Computed values

CdZnO2 in P4/mmm; PBEsol (remark: doubtful); DOS within ~0.2 eV of E_F: 0.048 states/eV per atom
SrHf5 in P2/m; LDA; DOS within ~0.2 eV of E_F: 1.273 states/eV per atom
TiSnO4 in Pnc2, uniaxial strain ∥ [010]: -2.4%; PBEsol; directionally averaged hole effective mass (harmonic mean): 1.575 m₀; strain energy per atom: 2.981 meV atom⁻¹; uniaxial stress σ (positive in tension): -3.398 GPa
CdHgZn3S5 in R3m, under biaxial strain of -0.8% in the (0001) plane; PET-OMat-S (machine-learned potential); average volume per atom: 22.4 Å^3/atom
ScAg in P4/nmm; r2SCAN; average volume per atom: 20.4 Å^3/atom; vs observed: ScAg (Pm-3m): volume 19.86 Å³/atom (diffraction)
gallium orthophosphate in I-4, lattice parameters set to AlPO4 values; PBEsol; lowest zone-centre optic mode frequency (negative when imaginary): 120.0 cm-1; one-third of the trace of the high-frequency dielectric tensor: 2.404; directionally averaged long-wavelength refractive index: 1.550; birefringence Δn (n_e − n_o): 0.006; vs observed: unstrained GaPO4 (P3121): electronic permittivity 2.57 (optical); unstrained GaPO4 (cristobalite type): refractive index 1.56 (at 589 nm)
LuScZr2O7 in Imma; PBEsol; density: 6.342 g/cc; mean nearest-neighbour (NN) spacing: 2.100 Å; lattice parameter a: 7.227 Å; cell parameter along the b axis: 7.269 Å; c-axis length: 10.26 Å; average of the 8 shortest interatomic distances from the Sc site: 2.339 Å
2H-WS2 in P63/mmc; r²SCAN+D3(BJ); average volume per atom: 18.0 Å^3/atom; vs observed: volume 17.68 Å³/atom (diffraction)
Bi2FeAlO6 in R3, uniaxial strain ∥ [0001]: +2%; PBE; maximum site-projected spin moment: 3.711 μ_B; strain energy per atom: 1.830 meV atom⁻¹; uniaxial stress σ (positive in tension): 2.736 GPa
Pb2ZrSnO6 in R3m; PBEsol; directionally averaged hole effective mass (harmonic mean): 0.870 m₀; total-energy difference E − E_P4mm: -15.99 meV atom⁻¹
VTaO4 in Cmc21; PET-OMat-S (machine-learned potential); lowest zone-centre optic mode frequency (negative when imaginary): -68.27 cm-1
Ti2TaNbN4 in P2/m, [001], [010] shear strain component = +2.4%; PBE; calculated VBM–CBM gap: 0.00 eV